DFT results

Crystal  Space group  Case  experiment  Functional  Remark  Result
gallium aluminum arsenide Ga<sub>2</sub>AlAs<sub>3</sub>  P3m1  in the unit cell of Ga<sub>2</sub>AlP<sub>3</sub>  -  DFT-r2SCAN  -  theoretical smallest direct gap 2.038 eV
Sr2GeSe4  P21/m  -  -  DFT-r2SCAN  -  enthalpy of formation -1.5 eV/atom
Rb<sub>2</sub>VI<sub>3</sub>F  Immm  in the unit cell of K<sub>2</sub>VI<sub>3</sub>F  -  DFT-HSE06  without LO-TO splitting  highest optical phonon frequency at Γ 322 cm-1
InGaAl2P4  Amm2  -  -  DFT-HSE06  -  theoretical VBM–CBM gap 2.2 eV
Ga<sub>2</sub>B<sub>2</sub>NAs<sub>3</sub>  Cm  -  -  PET-OMAD-S (machine-learned potential)  -  cell volume per atom 15 Å^3/atom
ScZn2SbO6  R3  +3.6% uniaxial strain along [0001]  -  HSE06+BSE  -  RI at 589 nm (incl. excitons) 2.066
CdZn<sub>4</sub>Se<sub>4</sub>Te  Imm2  at p = 2 GPa  -  DFT-HSE06  -  longest Se bond length in the first coordination shell 2.615 angstrom; volume change -3.245 %
BaSrInRh<sub>3</sub>O<sub>8</sub>  R3m  -  -  PBE0-1/3  -  theoretical VBM–CBM gap 4.7 eV
lanthanum copper oxide LaCuO<sub>2</sub>  P6<sub>3</sub>/mmc  ε<sub>biax</sub> = +0.5% in the (0001) plane  unstrained LaCuO2 (R-3m): volume 18.10 Å³/atom (diffraction)  DFT-PBEsol  -  cell volume per atom 18 Å^3/atom
tantalum nickel silicide TaNiSi  F-43m  +2% (001) biaxial strain, out-of-plane dimension fixed  -  DFT-HSE06  -  lowest zone-center optical phonon frequency (negative if imaginary) 218.1 cm-1
tin germanide SnGe  Pmna  -1% strain applied along the [010] axis  -  DFT-r2SCAN  without LO-TO splitting  highest optical phonon frequency at Γ 266 cm-1
zirconium tin oxide ZrSnO<sub>4</sub>  Cmmm  -  -  DFT-r2SCAN  -  theoretical VBM–CBM gap 2.8 eV
Te<sub>2</sub>P<sub>2</sub>S  R-3m  -  -  BEEF-vdW  -  enthalpy of formation 0.2 eV/atom
magnesium cadmium sulfide MgCd<sub>3</sub>S<sub>4</sub>  P3m1  +1.5% strain applied along the [0001] axis  -  HSEsol  -  theoretical VBM–CBM gap 2.4 eV
Al<sub>2</sub>BPAs<sub>2</sub>  P3m1  at p = 3 GPa  -  DFT-HSE06  -  theoretical smallest direct gap 1.219 eV
Y-Sc-Cu compound YScCu<sub>4</sub>  C2/m  -  -  DFT-HSE06  -  enthalpy of formation -0.2 eV/atom